We ran HSE06+D3(BJ) on 2H-niobium disulfide (+1% uniaxial strain parallel to [11-20]) and found that its atomic volume is 17.8 A^3/atom.
We ran HSE12s on Tl2PtF6 (#225) and found that its calculated Eg^dir is 4.617 eV.
We ran EV93 on cotunnite-type calcium fluoride and found that its average high-frequency dielectric constant is 2.350 and its orientationally averaged refractive index in the long-wavelength limit is 1.533. Experiment gives CaF2 (Fm-3m) a refractive index of 1.43 (mean index). Experiment gives CaF2 (fluorite, Fm-3m) an electronic permittivity of 2.047 (80 K).
When TiTaMo4 (#65) is calculated with DFT (LDA), the near-Fermi-level density of states (DOS, window half-width ≈ 0.2 eV) is 0.567 states/eV per atom.
When alpha-molybdenum trichloride (#12) is calculated with LC-ωPBE, the maximum local spin moment is 2.152 μ_B.
We ran DFT (LDA) on alpha-boron (+2.25% uniaxial strain parallel to [11-20]) and found that its calculated bandgap energy is 1.58 eV. Experiment gives unstrained B (phase not stated) a band gap of 1.55 eV (298 K).
We ran DFT-HSE06 on Ca2PtAuP2 (#187) ((001) in-plane biaxial strain of +4.5%) and found that its calculated bandgap energy is 0.00 eV.
When Cu3Au-type Ni3In is calculated with DFT-PBEsol, the atomic volume is 12.5 A^3/atom.
We ran DFT-r2SCAN on BaCoNiP2 (#119) (remark: without LO-TO splitting) and found that its highest phonon wavenumber at q = 0 (without LO–TO splitting) is 354 cm-1.
When PtRuCuAl (#131) is calculated with DFT-PBEsol, the density is 12.22 g/cc, the mean nearest-neighbour distance is 2.575 Å, the lattice parameter along the a axis is 4.205 Å, the unit cell dimension c is 5.944 Å and the average Ru-site bond length (12 nearest neighbors) is 2.708 Å.
We ran DFT-r2SCAN on ordered Mg0.25Zn0.75O (#215) (under 6 GPa) and found that its atomic volume is 11.4 A^3/atom.
When B19 TiPt (#51) is calculated with PET-OMat-S (machine-learned potential), the atomic volume is 15.7 A^3/atom. When TiPt (Pm-3m) is measured, the volume is 16.26 Å³/atom (diffraction).